TiRhAg2 (space group I4/mmm), under 3 GPa pressure by OFR2 -> density of states within about 0.2 eV of the Fermi energy 0.426 states/eV per atom, mean Fermi speed 3.972 10⁵ m/s
CsAgAsCl6 (space group C2) by SevenNet-l3i5 (machine-learned potential) -> atomic volume 34 Å3/atom
MgAuAs (space group P63mc) by DFT-PBEsol -> E_f -0.3 eV atom⁻¹
stannite Cu2CdSnSe4 (space group I-42m) by CHGNet 0.3.0 (machine-learned potential) -> atomic volume 25 Å3/atom [lab value: volume = 24.26 Å³/atom (diffraction)]
RbSr2TlI6 (space group R3) by DFT-PBEsol -> hole effective mass mh* harmonically averaged over directions 1.885 m_e, shear modulus (VRH average) 4.01 GPa, VRH-averaged elastic modulus E 11.06 GPa, elastic stiffness constant C11 22.20 GPa, elastic stiffness constant C12 15.20 GPa, elastic stiffness constant C13 12.60 GPa
Nb3Ti3Ge2Si (space group P-62m) by PET-OMat-S (machine-learned potential) -> shear modulus (VRH average) 84.84 GPa, VRH-averaged elastic modulus E 216.3 GPa, elastic stiffness constant C11 275.6 GPa, elastic stiffness constant C12 102.3 GPa, elastic stiffness constant C13 117.4 GPa, elastic stiffness constant C33 220.7 GPa
stannite-type AZTS, (001) biaxial strain, ε∥ = +1.5%, ε⊥ = 0 by DFT-HSE06 -> softest optical mode frequency at q = 0 (negative if unstable) 50.60 cm^-1
SrCa3Cu (space group Pm-3m), on the lattice of SrCa3Pt by DFT-PBEsol -> isotropically averaged Drude plasma energy 2.985 eV, directionally averaged resistivity–mean free path product 25.80 10⁻¹⁶ Ω m²